InAl4N5 (space group P21) by r²SCAN -> high-frequency dielectric constant ε∞ (r2SCAN) 4.73; vs experiment: Al0.8In0.2N (alloy, P63mc): electronic permittivity 4.8 (film, along c, 300 K, spectroscopic ellipsometry)
SrY₂Te₄ (space group I4̄2d) by r²SCAN -> high-frequency dielectric constant ε∞ (r2SCAN) 9.67
Ba₄Sb₂O (space group Pcca) by r²SCAN -> high-frequency dielectric constant ε∞ (r2SCAN) 7.31
Zn₃Be₄O₇ (space group P6₃) by r²SCAN -> high-frequency dielectric constant ε∞ (r2SCAN) 3.45
silicon diiodide (space group Pnma) by r²SCAN -> high-frequency dielectric constant ε∞ (r2SCAN) 4.68
sodium lanthanum titanate (space group Pmn2₁) by r²SCAN -> high-frequency dielectric constant ε∞ (r2SCAN) 5.77
HfSn₂O₆ (space group P4₂/mnm) by r²SCAN -> high-frequency dielectric constant ε∞ (r2SCAN) 4.15
KBaBiWO₆ (space group R3) by r²SCAN -> high-frequency dielectric constant ε∞ (r2SCAN) 5.25
NaAlO2 (space group Pna21) by r²SCAN -> high-frequency dielectric constant ε∞ (r2SCAN) 2.49
SbAsSeS₂ (space group P2₁) by r²SCAN -> high-frequency dielectric constant ε∞ (r2SCAN) 7.97
Sr₄CuSbTe₃ (space group P6₃/mmc) by r²SCAN -> high-frequency dielectric constant ε∞ (r2SCAN) 7.21
silicon carbide (space group R3̄m) by r²SCAN -> high-frequency dielectric constant ε∞ (r2SCAN) 6.79; vs experiment: SiC (3C, F-43m): electronic permittivity 6.52 (index squared extrapolated to zero photon energy, refractive index extrapolation)